formula	space group	experiment	theory	remark	result
crystal of WS2 grown under hydrogen at 10^0 bar, anion share 0.75 and a temperature of 1100 °C, with tantalum doping of 10^20.62 per cm³	-	-	HSE06 defect energies with mass action	hydrogen from H2 or its compound with the anion, whichever gives it the lower chemical potential; in holes, at the solubility limit	log₁₀(doping limit/cm⁻³) 20.75
HgZnO2	P63/mmc	-	DD-r²SCANH with spin-orbit coupling	-	calculated band gap Eg 2.52 eV
HfO2: polar orthorhombic HfO2 with 1 N, 1 Ti and 1 H added, and 1 Hf and 2 O removed, in charge state +2, structure e2bfd4	-	-	our DFT code (PBEsol)	-	ΔE vs. initial structure -0.80 eV
HfPdS4	P-3m1	-	r²SCAN+rVV10	-	formation enthalpy -1.02 eV per atom
Si: silicon with 3 B added and 2 Si removed, in charge state −1, structure 8c7cc3	-	-	r2SCAN	-	ΔE vs. initial structure -0.88 eV
K2ZnF4	I4/mmm	-	a hybrid's calculation of manganese's light (HSE06 ΔSCF on r²SCAN+U's structure, scaled to measurement)	-	Mn²⁺ emission energy 2.10 eV
Pt2SrGe2	I4/mmm	-	PBE	-	theoretical density 10.01 g cm⁻³; energy relative to competing phases 53 meV/atom; cohesive energy 4.77 eV per atom; D(EF) 0.53 per eV per atom
zinc hexathiohypodiphosphate (Zn2P2S6)	C2/m	-	optB86b-vdW	-	net magnetic moment μ 0.00 μ_B/atom
delafossite ScAgO2	-	-	HSE06	-	calculated smallest direct band-gap energy Eg,dir 4.16 eV; theoretical density 5.54 g cm⁻³; energy relative to competing phases -28 meV/atom
PtSrP	P2_1/c	-	r2SCAN	-	volume 23.2 Å³ per atom
ZnTe, doped with 10^18.82 cm⁻³ P, grown at 1000 °C with anion share 0.55	-	-	VASP (PBEsol)	-	log10 of the hole concentration in cm⁻³ 19.11; acceptor ionization energy 0.0447 eV; log10 of the compensating charge concentration in cm⁻³ 13.63; supersaturation (μ − μ_sat) -0.579 eV
MnGdSi	P4/nmm	saturation moment per atom = 1.667 μB (magnetisation)	r2SCAN	the magnetic order is undecided	net magnetic moment μ 2.62 μ_B/atom